First-principles data

MoS8 (P-1)
functional: hybrid DFT (HSE06)
calculated E_gap: 1.52 eV

Ca3AsN (Pnma)
functional: hybrid DFT (HSE06)
calculated direct band gap: 1.71 eV
calculated electronic band gap E_g with SOC included: 1.67 eV

monoclinic Na₃PtO₄ (P2/c)
functional: r2SCANh
net magnetization: 0.00 μB/atom

trigonal ordered NaAgGa₀.₂₅Al₁.₇₅O₄(011̄1) (P3m1)
functional: DFT (r2SCAN)
E_surf: 0.91 J/m2

hexagonal AlAs (P6₃)
functional: r2SCAN+rVV10
formation energy: -0.56 eV/atom
experimental value: AlAs (F-43m): formation enthalpy -120 kJ/mol, or -0.61 eV/atom (298 K, thermochemical tables)

monoclinic Zn₄PSeSCl(010) (Pc)
functional: DFT (r2SCAN)
E_surf: 0.28 J/m2

trigonal Hf₇N₇Te₃ (P3̄)
functional: DFT (r2SCAN)
formation energy: -1.62 eV/atom

hexagonal KWO₃ (P6₃/mmc)
functional: DFT (r2SCAN)
net magnetization: 0.00 μB/atom

BaSrF4 (P4/mmm)
functional: r2SCAN+U, scaled to measurement
photoluminescence (PL) emission energy of divalent manganese from r2SCAN with a Hubbard U correction: 2.37 eV

rhombohedral Hf₄ZnTl₂C₂ (R3m)
functional: DFT (r2SCAN)
net magnetization: 0.00 μB/atom

triclinic Cs₆SbTe₅O₁₁F₇ (P1̄)
functional: derived from HSE06, and from the study of self-trapping (r2SCAN+rVV10, with the carrier's self-interaction removed), with any spin-orbit correction
calculated bandgap with any SOC correction, minus the depth of the hole polaron level: 1.70 eV

trigonal ordered Ge₀.₂₅Si₀.₇₅ (P3̄m1)
functional: the study of doping limits (r2SCAN+rVV10, against HSE06's band edges)
n-type doping limit below the conduction band minimum: -1.04 eV
Fermi-level limit for hole doping, measured upward from the top of the valence band: -1.81 eV

Al2Ge5O13 (P-1)
functional: G0W0 with the Bethe-Salpeter equation (from r2SCAN)
calculated optical bandgap at the G0W0/BSE level: 4.67 eV
lowest G₀W₀-BSE excitation energy at Q = 0: 4.67 eV
calculated E_b of the optical-gap exciton: 0.37 eV

tetragonal SiTe₂ (I4₁/acd), without spin polarization
functional: r2SCAN+rVV10
formation energy: -0.07 eV/atom

tetragonal SrLaAlTiO₆ (P4mm)
functional: DFT (r2SCAN)
incompressibility: 196 GPa

CuInTeS (Cc), (20-1) surface
functional: r2SCAN+rVV10
E_surf: 0.54 J/m2

tetragonal B₄As₃P(110) (I4̄2m)
functional: DFT (r2SCAN)
E_surf: 1.70 J/m2

orthorhombic BaPtSn₂ (Cmcm)
functional: DFT (r2SCAN)
formation energy: -0.82 eV/atom

hexagonal Ti₄SiN₃ (P6₃/mmc)
functional: DFT (r2SCAN)
mass per unit volume: 4.99 g/cm^3
energy above the lowest-energy combination of other phases: 32 meV/atom
cohesive energy: 6.34 eV/atom
total DOS at the Fermi energy: 0.45 per eV per atom

rhombohedral CeThO₄ (R3̄m)
functional: the study of doping limits (r2SCAN, against HSE06's band edges)
Fermi-level limit for hole doping, measured upward from the top of the valence band: 1.57 eV
n-type doping limit below the conduction band minimum: -0.84 eV

cubic BaSrNiWO₆ (F4̄3m)
functional: HSE06 (on a learned potential's structures, which DFT didn't relax again where its forces were small, with any size correction from that potential's own relaxations, and in HSE06's lattice)
remark: here with no correction for the supercell's size
lowest barrier to long-range interstitial Cu migration with the HSE06 hybrid functional: 0.79 eV

orthorhombic HoInO₃ (Pnma)
functional: DFT (r2SCAN)
formation energy: -2.84 eV/atom

hexagonal TaNb₂N₃ (P6̄m2)
functional: DFT (r2SCAN)
energy above the lowest-energy combination of other phases: 13 meV/atom

tetragonal KNi₂P₄ (I4/mmm)
functional: DFT (r2SCAN)
incompressibility: 101 GPa

monoclinic TiV₉O₂₅ (P2₁/m)
functional: r2SCAN+U
incompressibility: 81 GPa

tetragonal ThRu₂Si₂ (I4/mmm)
functional: DFT (r2SCAN)
average energy of a set of vacancies: 2.95 eV

orthorhombic W₃TcSi₈ (Cmcm)
functional: DFT (r2SCAN)
incompressibility: 231 GPa

cubic Ac₂Pd₆Si (Fm3̄m)
functional: DFT (r2SCAN)
net magnetization: 0.00 μB/atom

cubic Ru₉Al₇(110) (Pm3̄m), slab: large
functional: DFT (r2SCAN)
r²SCAN adsorption energy of F: -1.01 eV

rhombohedral Ti₉Pt₂C₈ (R3̄m)
functional: DFT (r2SCAN)
mass per unit volume: 7.24 g/cm^3
energy above the lowest-energy combination of other phases: 41 meV/atom
total DOS at the Fermi energy: 0.36 per eV per atom

rhombohedral Lu₃Th₇Pt₇Au₃Pb₇Sn₃ (R3m)
functional: r2SCAN+rVV10
volume per atom: 25.8 Å³/atom

monoclinic Cs₂TlYI₆ (P2₁/c)
functional: hybrid DFT (HSE06)
calculated E_gap: 3.72 eV